Formula  Symmetry  System  Functional  Remark  Result  observed
MgSn$_{3}$O$_{4}$  I4mm, tetragonal  2D sheet, layer count 2  PBEsol+D3  doubtful  ionization energy 4.04 eV  -
monoclinic Li$_{2}$SO$_{4}$  -  -  GGA-PBEsol  -  V/N 11.8 Å^3/atom  volume 11.70 Å³/atom (diffraction)